{"compound": "Tl3AsS3", "space_group": "R3m", "system": "+2% biaxial strain in the (11-20) plane, other dimensions held", "method": "DFT-PBEsol", "theoretical min. direct gap [eV]": 0.905}
{"compound": "gallium antimonide-I", "system": "uniaxially strained by +1% along [110]", "method": "DFT (LDA)", "remark": "doubtful: the gap is so narrow that the bands may be crossed or inverted", "theoretical min. direct gap [eV]": 0.046, "measured": "unstrained GaSb (sphalerite, F-43m): band gap 0.72 eV (at Γ)"}
{"compound": "SiC (silicon carbide)", "space_group": "P3m1", "system": "at p = 4.5 GPa", "method": "DFT-PBE", "theoretical min. direct gap [eV]": 2.870, "measured": "SiC (3C, F-43m) at ambient pressure: smallest direct gap 5.8 eV (X5v-X1c critical point transition, assigned with band calculation, reflectivity)"}
{"compound": "Ti2Ni2AlP", "space_group": "R3m", "method": "r2SCANh", "theoretical min. direct gap [eV]": 0.883}
{"compound": "wurtzite gallium nitride", "method": "DFT-HSE06", "theoretical min. direct gap [eV]": 2.763, "measured": "band gap 3.5 eV (wurtzite, 300 K)"}
{"compound": "MgCdZn2Te4", "space_group": "P-4m2", "method": "DFT-HSE06", "theoretical min. direct gap [eV]": 2.059}
{"compound": "Hf3ZrSe8", "space_group": "C2/m", "method": "DFT-PBEsol", "theoretical min. direct gap [eV]": 0.278}
{"compound": "2H-molybdenum ditelluride", "space_group": "P63/mmc", "method": "DFT-HSE06", "theoretical min. direct gap [eV]": 1.413, "measured": "smallest direct gap 1.06 eV (spectroscopic ellipsometry)"}